Formula; Symmetry; System; measured; Functional; Remark; Result
millerite (nickel monosulfide); -; -; volume = 14.02 Å³/atom (diffraction); LAK; -; volume 15.3 Å³/atom
post-perovskite calcium iridate; -; -; -; rVV10; -; spin moment of Ir 0.38 μB
zircon (ZrSiO4); -; -; bulk modulus = 227.9 GPa (zircon, single crystal, 298 K, adiabatic, nonmetamict); rVV10; -; bulk modulus 208 GPa
layered perovskite neodymium dititanate; -; -; a = 7.67, b = 5.46, c = 12.99 Å (on the paper's own axes); BLYP; -; "lattice constant a 7.729 Å; lattice constant b 5.601 Å; lattice constant c 13.569 Å; cell angle β 98.33 degrees"
barium thulium zinc oxide (BaTm2ZnO5); Pnma; -; -; r2SCANh; 4f levels left out; calculated band gap 4.55 eV
Cs2Hg3S4; Ibam; -; -; optB88-vdW; -; energy of formation -0.67 eV/atom
C16 Zr2Ni; I4/mcm; -; C33 = 144.8 GPa (single crystal, 293 K), C44 = 24 GPa (CuAl2 (C16) type), C66 = 9.66 GPa (single crystal, 293 K); optB86b-vdW; -; "elastic constant C33 169 GPa; elastic constant C44 26.2 GPa; elastic constant C66 8.7 GPa"
Heusler Ni2NbGa; Fm-3m; -; -; PBE0; -; volume 13.0 Å³/atom
Rb2In2(Te4O10)(TeO3)2; P-1; on the r2SCAN structure; -; QSGW with the vertex; -; calculated band gap 5.78 eV
bixbyite gadolinium(III) oxide; -; -; a = 10.79 Å; rVV10; -; lattice constant a 10.888 Å
HgIn2Se4; I-4; -; -; PBE; -; energy of formation -0.47 eV/atom
A15 trivanadium silicide; Pm-3n; -; C44 = 76.6 GPa (4.2 K); optB88-vdW; -; "elastic constant C33 226 GPa; elastic constant C44 60.7 GPa; elastic constant C66 60.7 GPa"
dysprosium monoarsenide (DyAs); Fm-3m; -; volume = 24.14 Å³/atom (diffraction); revPBE+D3; -; volume 23.4 Å³/atom
chalcopyrite-type ZGP; -; -; highest zone-centre phonon = 399 cm⁻¹ (optical phonon spectroscopy); SCAN; without LO-TO splitting; top optical phonon 396 cm-1
strontium dioxide (SrO2); I4/mmm; -; formation enthalpy = -153.6 kcal/mol, or -2.22 eV/atom (298 K); r2SCAN+D4; -; energy of formation -2.13 eV/atom
LaCuOSe; P4/nmm; -; band gap = 2.82 eV (tetragonal, direct); r2SCAN0; -; calculated least direct gap 3.74 eV
sodium cobalt oxide (Na7Co2O6); C2/c; -; -; RPBE; -; "spin moment of Co 2.38 μB; spin moment of O 0.26 μB"
calcium boride (CaB6); Pm-3m; -; -; rVV10; -; "elastic constant C33 434 GPa; elastic constant C44 41.7 GPa; elastic constant C66 41.7 GPa"
CsCl-type caesium iodide; -; -; zone-centre LO phonon = 85 cm⁻¹ (CsCl type, infrared reflectivity oscillator fit); r2SCAN; -; "highest phonon at Γ with LO-TO splitting 86.0 cm⁻¹; LO phonon at Γ 86.0 cm⁻¹"
Nb-Au compound NbAu2; P6/mmm; -; -; r2SCAN, corrected for spin-orbit coupling; -; energy of formation -0.21 eV/atom
cubic Laves phase CaAl2; -; -; a = 8.04 Å (C15 (Cu2Mg type), diffraction); HSEsol; -; lattice constant a 7.962 Å
cubic zinc telluride; -; -; band gap = 2.39 eV (2 K); HSE06, corrected for spin-orbit coupling; -; calculated least direct gap 1.84 eV
Na2Ti3O7; P21/m; -; optical gap = 3.7 eV (pristine, undoped, UV-vis diffuse reflectance); HSE06; -; calculated least direct gap 4.91 eV
half-Heusler ErPdBi; -; -; -; vdW-DF2; -; "elastic constant C33 96.8 GPa; elastic constant C44 29.2 GPa; elastic constant C66 29.2 GPa"